Simulation summary

Calculations on TaNbVSi6 [P2] with SevenNet-l3i5 (machine-learned potential) yield a B0 of 186 GPa.
Experimentally, CoFe (Pm-3m) has a bulk modulus of 188 GPa (300 K). With PBEsol, we obtain for B2 CoFe [Pm-3m] a B0 of 221 GPa.